Calculated properties

With GGA-PBEsol, we obtain for cubic perovskite CsHgF3 (Pm-3m) (-3.6% biaxial strain in the (111) plane) a lowest zone-center optical phonon frequency (negative if imaginary) of 42.19 cm-1. With r²SCAN+D3(BJ), we obtain for NbMoS3Se (#156) (+0.75% uniaxial strain along [11-20]) a volume of 19.3 Å3/atom. Calculations on ordered Ba0.75Sr0.25O (#221) with LDA yield a formation energy of -3.11 eV atom⁻¹. With BLYP, we obtain for Mn4STe3 (R3m) (remark: not the ground state) a N(E) within ~0.2 eV of EF of 0.683 states/eV per atom, a degree of spin polarisation around EF of -58.59 % and a maximum local spin moment of 4.355 Bohr magnetons. Calculations on CrB4 (#71) (+1.6% biaxial strain in the (001) plane, other dimensions held) with HSE06 yield a N(E) within ~0.2 eV of EF of 0.080 states/eV per atom, a strain energy per atom of 8.012 meV/atom and an average in-plane stress (tensile positive) of 10.59 GPa. Calculations on hcp Lu (+3% biaxial strain in the (11-20) plane) with HSE06 yield a calculated E_gap of 0.00 eV. Experimentally, unstrained Lu (P63/mmc) has a band gap of 0 eV (a metal, no gap). Calculations on NbPtAl2 (#123) with GGA-PBEsol yield a formation energy of -0.64 eV atom⁻¹. With GGA-PBEsol, we obtain for Rb2PtS2 (#71) (on the lattice of K2PtS2) (remark: without LO-TO splitting) a highest phonon wavenumber at q = 0 (without LO–TO splitting) of 366 cm-1. With GGA-PBEsol, we obtain for 4H-ZnS (+1.6% uniaxial strain along [0001]) (remark: without LO-TO splitting) a highest phonon wavenumber at q = 0 (without LO–TO splitting) of 333 cm-1. As measured, unstrained ZnS (F-43m) has a highest zone-centre phonon of 277 cm⁻¹ (Raman scattering at room temperature). With PET-OMAD-S (machine-learned potential), we obtain for KLuS2 (R-3m) a volume of 24.1 Å3/atom. When KLuS2 (R-3m) is measured, the volume is 24.61 Å³/atom (301 K, diffraction). With HSE06, we obtain for AlB2-type YSi2 (+1.6% uniaxial strain along [0001]) a N(E) within ~0.2 eV of EF of 0.593 states/eV per atom, an avg. Fermi velocity vF of 6.652 10⁵ m/s and a uniaxial stress σ (positive in tension) of 1.335 GPa. Calculations on Ta2WVC4 (#25) with HISS yield a calculated E_gap of 0.00 eV. With LDA, we obtain for SnSiC (P-3m1) a calculated E_gap of 0.00 eV. Calculations on K3O4F (#139) with SevenNet-0 (machine-learned potential) yield a lowest zone-center optical phonon frequency (negative if imaginary) of 27.56 cm-1. With EV93, we obtain for ScAuS2 (#160) a directionally averaged hole effective mass (harmonic mean) of 0.486 mₑ. Calculations on Zr2AgAl (#123) with PET-OMAD-S (machine-learned potential) yield a lowest zone-center optical phonon frequency (negative if imaginary) of 103.6 cm-1. With GGA-PBEsol, we obtain for CsRbAuBr (#216) a compression modulus of 15 GPa. With r²SCAN+D3(BJ), we obtain for gamma-InSe (R3m) (+4.5% shear strain between [1-100] and [0001]) a lowest zone-center optical phonon frequency (negative if imaginary) of 38.85 cm-1. With GGA-PBEsol, we obtain for KNa2PO3S (#8) a lowest zone-center optical phonon frequency (negative if imaginary) of 76.56 cm-1, a mean high-frequency relative permittivity of 2.810 and a n_avg (long-wavelength limit, mean over directions) of 1.676. With MACE-MPA-0 (machine-learned potential), we obtain for ZrRuNiIn (F-43m) a compression modulus of 147 GPa. With PET-OMat-S (machine-learned potential), we obtain for half-Heusler MgPtSb (+1% biaxial strain in the (110) plane) a lowest zone-center optical phonon frequency (negative if imaginary) of 116.8 cm-1. Calculations on VTiB2 (Amm2) (at 10 GPa) with GGA-PBEsol yield a lowest zone-center optical phonon frequency (negative if imaginary) of 320.3 cm-1. With GFN1-xTB (tight binding), we obtain for Pt (-0.5% biaxial strain in the (110) plane) a strain energy per atom of -0.563 meV/atom and an average in-plane stress (tensile positive) of 0.792 GPa. With HSE06, we obtain for ZrMoZn4 (#216) (-0.5% biaxial strain in the (111) plane) (remark: without LO-TO splitting) a highest phonon wavenumber at q = 0 (without LO–TO splitting) of 325 cm-1. Calculations on SrAgIrGe2 (I-4m2) with HSE06 yield a N(E) within ~0.2 eV of EF of 0.392 states/eV per atom. With GGA-PBEsol, we obtain for CaMgAl (P-62m) a lowest zone-center optical phonon frequency (negative if imaginary) of 120.3 cm-1, a phonon-induced electrical resistivity parallel to the basal plane at 300 K of 39.37 μΩ·cm, a 300 K lattice-scattering resistivity along c of 19.25 μΩ·cm, a λe-ph of 0.366 and an electron mean free path (EMFP) at 300 K of 6.620 nm. With BEEF-vdW, we obtain for Cu2In (#160) an intraband plasma frequency ωp (isotropic average) of 8.040 eV, an intraband plasma energy for polarisation parallel to the basal plane of 7.923 eV, a c-axis Drude plasma frequency of 8.269 eV, a ⟨ρλ⟩ (orientational average) of 8.919 10⁻¹⁶ Ω m², a product of resistivity and electron mean free path in the ab plane of 9.040 10⁻¹⁶ Ω m² and a ρ0λ along c of 8.689 10⁻¹⁶ Ω m². With GGA-PBEsol, we obtain for Rb2MnCl4 (#139) a net magnetic moment μ of 0.00 μ_B/atom. Calculations on LaLiSTe (#166) (+1.5% biaxial strain in the (10-10) plane) with r²SCAN+SOC yield a calculated Eg^dir of 2.633 eV. Calculations on TiZr2 (#139) (on the lattice of HfZr2) with vdW-DF2 yield a N(E) within ~0.2 eV of EF of 2.018 states/eV per atom and an avg. Fermi velocity vF of 2.281 10⁵ m/s. Calculations on CdSiF6 (#148) (+2% biaxial strain in the (10-10) plane) with r²SCAN yield a lowest zone-center optical phonon frequency (negative if imaginary) of 115.1 cm-1. Calculations on TiPtCu4 (#216) with HSE06 yield a compression modulus of 173 GPa.